| Formula | Symmetry | Case | Theory | Remark | Result | measured |
|---|---|---|---|---|---|---|
| rutile ZnF$_{2}$ | P4$_{2}$/mnm, tetragonal | - | HSE06@PBE | - | calculated VBM–CBM gap 6.1 eV | band gap 7.0 eV |
| ordered Mo$_{0.5}$W$_{0.5}$Ru$_{2}$Co | P$\bar{6}$m2, hexagonal | (0001) in-plane biaxial strain of -2% | revPBE | - | magnetic moment per atom 0.4 μB per atom | - |
| ordered K$_{1.5}$Na$_{0.5}$TeO$_{3}$ | P$\bar{3}$, trigonal | (0001) in-plane biaxial strain of -1.2% | HSE06 | - | calculated VBM–CBM gap 4.8 eV | - |
| Zr2Ti2Pt3Si5 | C2 | - | PBEsol | - | density of states N(E) averaged over approximately E$_{F}$ ± 0.4 eV 0.616 states/eV per atom | - |
| Fe$_{4}$ScLa | F$\bar{4}$3m, cubic | uniaxially strained by +1% along [001] | PET-OMat-S (machine-learned potential) | - | E$_{strained}$ − E$_{unstrained}$ 0.422 meV atom⁻¹; stress along the uniaxial loading direction (positive for tension) 0.856 GPa | - |
| Hf2TaC3 | I4/mmm | - | LDA | - | mean atomic volume 12 Å^3/atom | - |
| RuCo11 | Pmm2 | -3% biaxial strain in the (001) plane | r²SCAN | - | magnetic moment per atom 1.6 μB per atom | - |
| MnP-type PtGe | Pnma | -3.6% biaxial strain in the (001) plane | PBE | - | density of states N(E) averaged over approximately E$_{F}$ ± 0.2 eV 0.265 states/eV per atom | - |
| AlY$_{2}$Pd$_{3}$I$_{2}$ | I$\bar{4}$m2, tetragonal | - | PBE | - | calculated VBM–CBM gap 0.0 eV | - |
| HInO$_{2}$ | Pmn2$_{1}$, orthorhombic | - | PBE0@PBE | - | calculated min. direct gap 3.941 eV | optical gap 3.7 eV (at an unstated temperature, by diffuse reflectance, on a powder) |
| ordered SnS$_{1.25}$Te$_{0.75}$ | Cm, monoclinic | - | PET-OMat-S (machine-learned potential) | without LO-TO splitting | highest-frequency Γ mode without LO–TO splitting 274 cm-1 | - |
| AlGaMg$_{3}$O$_{6}$ | R3m, rhombohedral | - | PBE+rVV10L | - | calculated VBM–CBM gap 3.1 eV | - |
| BiAg$_{2}$O$_{3}$ | Pc, monoclinic | [100]–[010] shear strain: +1.12% | MACE-MPA-0 (machine-learned potential) | - | E$_{strained}$ − E$_{unstrained}$ 0.088 meV atom⁻¹; shear stress τ 0.159 GPa | - |
| PdNa$_{2}$C$_{2}$ | P$\bar{3}$m1, trigonal | - | optB88-vdW | - | hole conductivity effective mass (directional harmonic mean) 0.784 m₀ | - |
| rock-salt CdTe | - | (001) in-plane biaxial strain of -1.5% | r²SCAN | - | density ρ 7.203 g/cm3; average nearest-neighbor distance 2.997 Å; minimum distance from Te to its nearest neighbors 2.997 Å; maximum first-shell Te–neighbour separation r$_{max}$ 3.081 Å; lattice strain perpendicular to the (001) planes 1.266 % | unstrained CdTe (F-43m): density 5.86 g/cm³ (300 K) |
| ZrTaGe2 | Pmm2 | on the lattice of ZrTaSi2 | PBE | doubtful: the average over energy may be far from the value at the Fermi level itself, and can even change the other way | density of states N(E) averaged over approximately E$_{F}$ ± 0.2 eV 0.499 states/eV per atom | - |
| MgSiAs$_{2}$O$_{8}$ | Amm2, orthorhombic | uniaxially strained by +1% along [010] | r²SCAN | - | mean atomic volume 11 Å^3/atom | - |
| MoW$_{2}$O$_{9}$ | Cmmm, orthorhombic | - | PBEsol | - | E$_{form}$ -2.1 eV atom⁻¹ | - |
| spinel ZnGa2O4 | Fd-3m | +3.6% uniaxial strain along [111] | PBEsol | - | a-axis lattice constant 8.407 Å; density ρ 6.018 g/cm3; average nearest-neighbor distance 1.988 Å; minimum distance from Zn to its nearest neighbors 1.980 Å; maximum first-shell Zn–neighbour separation r$_{max}$ 2.018 Å; mean lateral strain ε$_{lat}$ -0.844 % | unstrained ZnGa2O4 (spinel, Fd-3m): a = 8.33 Å (X-ray diffraction), density 6.08 g/cm³ (X-ray density) |
| ordered Sn$_{0.5}$Ge$_{0.5}$O$_{2}$ | Pnc2, orthorhombic | - | PBE | - | calculated VBM–CBM gap 1.4 eV | - |
| AlIn$_{5}$P$_{6}$ | P3m1, trigonal | - | PET-MAD-S 1.6 (machine-learned potential) | - | Hill-averaged shear modulus G$_{H}$ 32.57 GPa; Young's modulus (Voigt–Reuss–Hill average) 84.17 GPa; single-crystal elastic constant C11 113.5 GPa; single-crystal elastic constant C12 51.08 GPa; single-crystal elastic constant C13 34.87 GPa; single-crystal elastic constant C33 138.8 GPa | - |
| SnCs$_{2}$BrI$_{5}$ | I4mm, tetragonal | (001) in-plane biaxial strain of +2.4% | PBEsol | - | mean atomic volume 43 Å^3/atom | - |
| Cr$_{4}$AlCuS$_{8}$ | F$\bar{4}$3m, cubic | +1.5% biaxial strain parallel to (001), zero out-of-plane strain | PBE0 | - | maximum local spin moment 2.853 Bohr magnetons | unstrained Cr4AlCuS8 (F-43m): ordered moment 2.2 μB (for Cr, 2 K, powder neutron diffraction) |
| SmO | Fm-3m | at 6 GPa | PBEsol | - | density of states N(E) averaged over approximately E$_{F}$ ± 0.2 eV 3.559 states/eV per atom; average Fermi velocity 0.622 10⁵ m/s; near-E$_{F}$ spin polarization 95.53 %; maximum local spin moment 5.594 Bohr magnetons | - |
| Ta2O5 | Pmmn | - | PBEsol | - | hole conductivity effective mass (directional harmonic mean) 2.165 m₀ | - |
| PbScAsBr$_{2}$ | P$\bar{6}$m2, hexagonal | - | r2SCAN+rVV10 | - | hole conductivity effective mass (directional harmonic mean) 1.168 m₀ | - |
| NiCoPCl | P3m1, trigonal | - | revPBE | doubtful | density of states N(E) averaged over approximately E$_{F}$ ± 0.2 eV 0.389 states/eV per atom; near-E$_{F}$ spin polarization -26.79 % | - |
| NiCo$_{2}$FeB$_{2}$ | Cm, monoclinic | - | PBEsol | - | density of states N(E) averaged over approximately E$_{F}$ ± 0.2 eV 1.058 states/eV per atom; near-E$_{F}$ spin polarization -45.55 %; maximum local spin moment 1.864 Bohr magnetons | - |
| SbVSe$_{4}$ | - | isolated sheet, uniaxial ΔL/L$_{0}$ = -0.8% along the in-plane direction orthogonal to a shortest lattice vector | PBEsol | doubtful | near-E$_{F}$ spin polarization 28.31 % | - |
| AgIn | R-3m | - | PBE | - | density of states N(E) averaged over approximately E$_{F}$ ± 0.4 eV 0.361 states/eV per atom | - |
| ordered Ga$_{0.75}$Al$_{0.25}$Sb | Pmm2, orthorhombic | +1.5% strain along [010], no Poisson relaxation | mBJ | - | hole conductivity effective mass (directional harmonic mean) 0.137 m₀ | - |
| LaYAl2O6 | I-42m | -1.6% uniaxial strain along [100] | PBE | - | length of lattice vector c 7.643 Å; density ρ 5.890 g/cm3; average nearest-neighbor distance 2.007 Å; minimum distance from Y to its nearest neighbors 2.349 Å; maximum first-shell Y–neighbour separation r$_{max}$ 2.349 Å; mean lateral strain ε$_{lat}$ 0.367 % | - |